First-principles data

- Sr₃Br₂F₄ in I4/mmm, No. 139: HSE06 computed bandgap 6.28 eV
- Li₂CaI₄ in I-4, No. 82: HSE06 computed bandgap 5.18 eV
- Cs₃NbSn₅ in Cmcm, No. 63: PBE computed bandgap 0.00 eV
- Ba₃Y₂Cu₂PtO₁₀ in C2/m, No. 12: r2SCAN computed bandgap 1.49 eV
- HgHf(BO₃)₂ in R-3, No. 148: r2SCANh computed bandgap 3.80 eV
- PdIBr in Pmn2₁, No. 31: HSEsol computed bandgap 1.93 eV
- CsSrBr₂Cl in Cmcm, No. 63: an optimally tuned hybrid with spin-orbit coupling computed bandgap 7.95 eV
- CsTeClF6 in R3m: HSE06 computed bandgap 1.61 eV
- RbV2O5 in P1: r2SCAN+U computed bandgap 1.36 eV
- NiMn2SbO6 in P1: PBE+U computed bandgap 0.69 eV
- trizinc diarsenide in Aea2, No. 41: HSE06 computed bandgap 0.52 eV; vs expt.: Zn3As2 (phase not stated): band gap 0.9 eV
- Ba₃VN₃ in P6₃/m, No. 176: r2SCAN computed bandgap 0.00 eV
- BaCdSi₂O₆ in C2/c, No. 15: DD-r2SCANH with spin-orbit coupling computed bandgap 7.19 eV
- CaBeAsH in P3m1: PBE computed bandgap 1.28 eV
- KLa₂CuSe₆ in C2/c, No. 15: HSE06 computed bandgap 1.41 eV
- InO(OH) in Pmn21: HSE06 computed bandgap 3.60 eV; vs expt.: optical gap 3.7 eV (at an unstated temperature, by diffuse reflectance, on a powder)